Formula; Symmetry; System; Method; Remark; Result; experiment
HfGeSi₂O₈; No. 119; (110)-plane biaxial strain: -1%; DFT (PBEsol); -; "cell parameter a 6.365 angstrom; unit cell dimension c 5.934 angstrom; ρ 6.015 g/cc; mean nearest-neighbour distance 1.695 angstrom; shortest O–neighbor distance in the first coordination shell 1.617 angstrom; longest O–neighbour distance in the first coordination sphere 1.645 angstrom"; -
Hf₂NbSiO₈; No. 35; -; DFT (r2SCAN); doubtful; density of states within about 0.4 eV of the Fermi energy 0.239 states/eV per atom; -
hcp Ir; No. 194; (0001)-plane biaxial strain: +1%; LAK; -; "density of states within about 0.2 eV of the Fermi energy 1.239 states/eV per atom; mean in-plane normal stress in the tension-positive convention 5.519 GPa"; -
NbW3Se8; P-6m2; -; GFN1-xTB (tight binding); -; lowest zone-centre optic mode frequency (negative when imaginary) 12.28 1/cm; -
Al₂CO; No. 187; -; DFT (PBE); -; formation enthalpy -1.22 eV per atom; -
Sr2ZrNbO6; P4/mmm; -; DFT (PBEsol); -; volume per atom 13.5 Å³/atom; -
CaFe₄Sb₁₂ skutterudite; -; lattice parameters set to SrFe₄Sb₁₂ values; DFT (PBE); -; max. atomic spin moment ms 0.611 Bohr magnetons; -
rhombohedral FeF₃; -; -; DFT (PBE); "not the ground state; doubtful"; volume per atom 13.6 Å³/atom; volume = 12.98 Å³/atom (diffraction)
CaCl₂; No. 225; under +3.38% shear between [110] and [001]; PW91; -; "lowest zone-centre optic mode frequency (negative when imaginary) 131.1 1/cm; direction-averaged optical dielectric constant 3.094"; -
SnSi2C3; P3m1; -2% biaxial strain in the (0001) plane; DFT (PBE); -; relative change in the (0001) interplanar spacing 0.452 %; -
RuO₂; No. 136; under 4.5 GPa; DFT (PBE); -; c-axis resistivity–mean free path product 11.58 10⁻¹⁶ Ω m²; -
Cd₄Mg₃ZnTe₈; No. 119; under 1.5 GPa; DFT (PBEsol); -; directionally averaged hole effective mass (harmonic mean) 0.244 m0; -
Zr3Nb2C5; I4/mmm; at 5 GPa; LAK; -; computed energy band gap 0.00 eV; -
CsKBrI; No. 99; (100)-plane biaxial strain: -1%; DFT (PBEsol); -; computed smallest direct gap 3.953 eV; -
YInB₂N₄; No. 8; -; MACE-MPA-0 (machine-learned potential); without LO-TO splitting; highest optical phonon frequency at Γ 1222 1/cm; -
CuGaO₂; No. 160; -; PBE+D3(BJ); doubtful: it includes the strain energy of another functional's geometry; formation enthalpy -1.01 eV per atom; -